First-principles data

Measurements on Mn6ScGe6 (P6/mmm) find an ordered moment of 2.12 μB (for Mn, at 1.5 K, by neutron diffraction, on a powder). When hexagonal Mn₆ScGe₆ in P6/mmm, #191 is calculated with r²SCAN, the largest atomic moment is 2.42 μB, the magnetisation is 0.00 T, the size of the spin polarisation at Fermi level is 0.00 % and the lead of parallel spins over the best other order is -15 meV per magnetic atom. We ran r²SCAN on CuAl2Se4 in I-42m and found that its product of λ and the phonons' mean square energy in r2SCAN, with any correction for spin-orbit coupling is 93 meV² and its logarithmic mean energy of the phonons that couple is 10.7 meV. We ran Boltzmann equation in r²SCAN, with Tm's mass set to 45 on cubic Tm₂CaO₄ in Fd-3m, #227 (temperature: 600, mass of: Tm, mass: 45.0) and found that its mean lattice thermal conductivity at 600 K by the Boltzmann equation in r2SCAN, with one element's mass changed is 9.11 W/(m K), its lattice thermal conductivity in its best direction at 600 K by the Boltzmann equation in r2SCAN, with one element's mass changed is 9.11 W/(m K), its lattice thermal conductivity in its worst direction at 600 K by the Boltzmann equation in r2SCAN, with one element's mass changed is 9.11 W/(m K), its ratio of the best direction's lattice thermal conductivity to the worst's at 600 K by the Boltzmann equation in r2SCAN, with one element's mass changed is 1.00, its mean lattice thermal conductivity with one isotope of each element at 600 K by the Boltzmann equation in r2SCAN, with one element's mass changed is 9.15 W/(m K) and its mean width of the phonons, as a share of their frequency, at 600 K by the Boltzmann equation in r2SCAN, with one element's mass changed is 2.11 %. When HfMoSb4 in Cm is calculated with LDA, the net moment is 0.00 μB per atom. We ran r²SCAN on the orthorhombic strontium zirconium selenide(101) surface in Pnma, #62 and found that its ionization potential is 5.58 eV. We ran r²SCAN on the (011) surface of Sc9Ni5Ge8 in Immm (no spin) and found that its surface energy is 1.49 J/m². When Ti4NbN4 in I4/m is calculated with r²SCAN, the root-mean-square Fermi velocity is 3.65 10⁵ m/s, the plasma frequency along a is 4.07 eV, the plasma frequency along b is 4.07 eV and the plasma frequency along c is 2.77 eV. When tetragonal GaBeCuSe₃ in I-42d, #122 is calculated with r²SCAN, the bulk modulus is 74 GPa. We ran a photodiode's simulation (drift-diffusion, with HSE06's gap and AMSET on r²SCAN's bands) on monoclinic BaGe₇N₁₀ in Pc, #7 and found that its bandwidth-efficiency product is 0.00 GHz and its quantum efficiency at 355 nm is 0.00 %. We ran r²SCAN on SrAuSi3 in I4mm and found that its density is 6.31 g/cm³, its energy above competing phases is 77 meV/atom, its cohesive energy is 4.22 eV/atom and its states at Fermi level is 0.24 per eV per atom. When Ti3Ag2 in I4/mmm is calculated with r²SCAN, the volume is 17.1 Å³ per atom. We ran r²SCAN+rVV10 on orthorhombic TcMoHf in Cmcm, #63 and found that its width of the hyperbolic range of photon energy is 0.00 eV, its chroma C* is 3, its lightness L* is 83, its redness a* is 1, its yellowness b* is 3 and its least plasma energy over polarisations is 3.58 eV. When tetragonal BeCdSe₂ in I-42d, #122 (temperature: 300, bands: hse06, carriers: holes, doping: 19) is calculated with phonons at Γ and the response to a field (r²SCAN+rVV10), the static permittivity, as AMSET was given it is 9.3 and the polar phonon's effective energy is 29 meV. As measured, Cd0.25Zn0.75S (alloy, P63mc) has a band gap of 3.2 eV (film, optical absorption). When CdZn3S4 in Pmn21 is calculated with r²SCANh, the theoretical least direct gap is 3.02 eV, the theoretical band gap with spin-orbit coupling is 3.01 eV, the density is 4.34 g/cm³ and the energy above competing phases is 8 meV/atom. We ran HSE on huntite-type yttrium gallium borate in R32, #155 and found that its theoretical least direct gap is 7.10 eV. When Mg2Ge2As3P in C2 (temperature: 600, bands: hse06, carriers: holes, doping: 19) is calculated with strained cells' levels (r²SCAN, without spin-orbit coupling), the holes' deformation potential is 1.7 eV. When monoclinic BiSb₃Se₆ in P2₁/m, #11 is calculated with r²SCAN+rVV10, the volume is 28.4 Å³ per atom. We ran r²SCAN+rVV10 on orthorhombic HfRb₂S₄ in Pbca, #61 and found that its density is 4.15 g/cm³, its energy above competing phases is -18 meV/atom and its cohesive energy is 4.47 eV/atom. When the monoclinic InHgCuTe₃(010) surface in Cm, #8 is calculated with r²SCAN, the ionization potential is 4.87 eV. When orthorhombic hafnium diarsenide in Pnma, #62 is calculated with rev-vdW-DF2, the net moment is 0.00 μB per atom. We ran r²SCANh on orthorhombic Al₂InN₃ in Cmc2₁, #36 and found that its electronic permittivity is 4.88, its lowest optical vibration at Γ is 108 cm⁻¹ and its highest vibration at Γ, with the longitudinal shift is 855 cm⁻¹. When trigonal Zn₂V₃TiC₂ in P3m1, #156 is calculated with r²SCAN, the phonon-limited resistivity at 300 K along the best direction in r2SCAN is 69.95 μΩ cm. We ran TASK on orthorhombic Si₂Se₃ in Pnma, #62 and found that its theoretical excess of the least direct gap over the band gap in TASK is 0.07 eV. We ran r²SCAN+rVV10 on tetragonal CuBS₂ in I-42d, #122 and found that its energy of formation is -0.46 eV per atom. We ran r²SCAN on orthorhombic Ti₂CN in Imma, #74 and found that its energy of formation is -1.50 eV per atom. When tetragonal GaFe₅Ge₂ in I4/mmm, #139 is calculated with r²SCAN, the share of the positive part of the expansion at 300 K that modes with a negative Grüneisen parameter cancel, by r2SCAN is 0.00 %, the mean linear thermal expansion at 300 K in the full quasi-harmonic approximation by r2SCAN is 14.1 10⁻⁶/K and the product of Young's modulus and the square of r2SCAN's mean linear expansion at 300 K is 26.5 J/(m³ K²). We ran r²SCAN+DMFT at 600 K with no U on the anions on ScTi2N3 in Immm and found that its weight of the conductivity under 0.5 eV by DMFT, as a share of the bands' is 95 %, its daylight transmittance of a metal's 10 nm film by DMFT is 79 %, its solar absorptance of a flat surface by DMFT is 36.9 %, its absorption coefficient at 5000 nm by DMFT is 57.2 per μm, its reflectance at 5000 nm by DMFT is 96 % and its paramagnet's gap in DMFT's optics is 0.0 eV. We ran r²SCAN on monoclinic Cr₃Tl₂Te₆ in C2/m, #12 and found that its density is 6.64 g/cm³, its energy above competing phases is -1 meV/atom, its cohesive energy is 3.00 eV/atom and its states at Fermi level is 0.28 per eV per atom. We ran r²SCAN+rVV10 on orthorhombic Ag₅Pd₃ in Cmmm, #65 and found that its energy of formation is -0.07 eV per atom. We ran r²SCAN, from the Fermi surface on rhombohedral ordered Hf₀.₅Ti₀.₅C in R-3m, #166 and found that its mean plasma frequency is 3.79 eV. We ran Boltzmann equation in the hybrid HSE06 on ε-zinc(II) hydroxide and found that its share of the lattice thermal conductivity that is tunnelling between modes at 300 K by the Boltzmann equation in HSE06 is 2.95 %, its ratio of the best direction's lattice thermal conductivity to the worst's at 300 K by the Boltzmann equation in HSE06 is 1.18, its lattice thermal conductivity in its worst direction at 300 K by the Boltzmann equation in HSE06 is 6.14 W/(m K), its mean width of the phonons, as a share of their frequency, at 300 K by the Boltzmann equation in HSE06 is 2.53 % and its mean lattice thermal conductivity in HSE06 at 300 K is 6.51 W/(m K). When YAG (yttrium aluminum garnet) in Ia-3d, #230 is calculated with r²SCAN, averaged at 300 K, over all directions, the mean hole mass is 3.50 mₑ.